r²SCAN+rVV10 gives C10H4F2 (No. 14) an atomic volume of 11 A^3/atom. In the lab, C10H4F2 (P21/c) shows a volume of 11.49 Å³/atom (180 K, diffraction).

r2SCAN gives KNa2P3O9 (P-1) an atomic volume of 13 A^3/atom. When KNa2P3O9 (P-1) is measured, the volume is 13.45 Å³/atom (diffraction).

r2SCAN predicts that Ba2Zn3In4Ge (No. 115) has an atomic volume of 26 A^3/atom.

r²SCAN+rVV10 gives Rb4IrSbCl12 (No. 123) an atomic volume of 27 A^3/atom.